Calculated properties

C10H12N2 (space group P21/c, #14), external pressure of 1.5 GPa by evGW@r2SCAN => computed bandgap energy 6.72 eV
Cu4In3Bi (space group C2/c, #15) by PBEsol => DOS near E_F (about ±0.4 eV) 0.358 states/eV per atom, highest phonon frequency at q = 0 for the cell used in the calculation 232.1 cm-1
TlGaSSe (space group P3m1), +2.25% uniaxial strain along [1-100] by HSE06+D3 => cell volume per atom 26.4 Å3/atom
Ti2AlC MAX phase (space group P63/mmc, #194), ε_[0001] = +2%, uniaxial by SevenNet-l3i5 (machine-learned potential) => cell volume per atom 14.2 Å3/atom
Nb2Mo5 (space group I4/mmm, #139), ε_[110] = +1.6%, uniaxial by r2SCAN+SOC => DOS near E_F (about ±0.2 eV) 0.505 states/eV per atom
Pt5Se6Te4 (space group P-3m1, #164) by HSE06 => computed bandgap energy 0.00 eV
PtAlO4 (space group Pmmm, #47) by r2SCAN => cell volume per atom 10.1 Å3/atom
Fe5Pt4Co (space group P4/mmm, #123) by r2SCAN => elastic constant C13 178.5 GPa, elastic constant C33 292.8 GPa, elastic constant C44 110.0 GPa, highest spin moment of any atom 3.320 μB, polycrystalline Poisson's ratio ν (Hill average) 0.317, speed of sound (longitudinal, polycrystalline) 4.915 km s⁻¹
Rh2SiAs (space group Pmc21, #26) by r2SCAN+SOC => computed bandgap energy 0.00 eV
PbSnO3 (space group C2/m, #12), external pressure of 6 GPa by HSE06 => computed lowest direct band-gap energy E_dir 2.904 eV [measured: PbSnO3 (Fd-3m) at ambient pressure: band gap 2.8 eV (powder, UV-vis diffuse reflectance)]
HfZr2Se6 (space group P-31c, #163), biaxially strained by -1% in the (0001) plane by HSE06+D3(BJ) => computed lowest direct band-gap energy E_dir 1.656 eV
CoPtPd2 (space group I-4m2) by HSE06 => highest spin moment of any atom 2.570 μB
Li2TeF6 (space group P-31m), P-31m order with 33% unlike pairs by WC (remark: doubtful: it includes the strain energy of another functional's geometry) => formation energy from the elements -1.97 eV per atom
BaFePtP2 (space group F222, #22), ε_[110] = -3%, uniaxial by HSE06 (remark: doubtful: it relaxed to a cell whose proportions differ from the given one's by over 8%) => cell volume per atom 20.2 Å3/atom
RbLiIrCl6 (space group P-31c, #163) by PBEsol => total magnetic moment per atom 0.11 Bohr magnetons per atom
Rb2NaTa3Se9 (space group P-3m1, #164) by SevenNet-0 (machine-learned potential) => formation energy from the elements -0.72 eV per atom